Simulation summary

perovskite-type RbNbO3 in Amm2, -3% biaxial strain in the (001) plane by GGA-PBEsol => frequency of the lowest Γ-point optical mode (negative values denote imaginary frequencies) 159.3 cm^-1, mean high-frequency relative permittivity 5.321, zero-frequency electronic refractive index (directional average) 2.307
Mo2W in P-3m1, No. 164, +2.4% [0001] uniaxial strain, lateral dimensions fixed by EAM (force field) => energy relative to the unstrained structure 12.53 meV/atom, uniaxial normal stress (compression negative) 10.32 GPa
CuPt-ordered In0.5Al0.5P in R3m, No. 160, under 1 GPa by DFT-LDA => calculated Eg^dir 1.502 eV; vs experiment: In0.5Al0.5P (zincblende random alloy, F-43m): smallest direct gap = 2.6 eV (film, low-temperature optical absorption)
rhombohedral Sb2Se3 in R-3m by HSE (remark: doubtful: the step to a band edge, which was taken from another method's bands, may not hold here) => calculated bandgap 0.00 eV; vs experiment: Sb2Se3 (orthorhombic, Pnma): band gap = 1.2 eV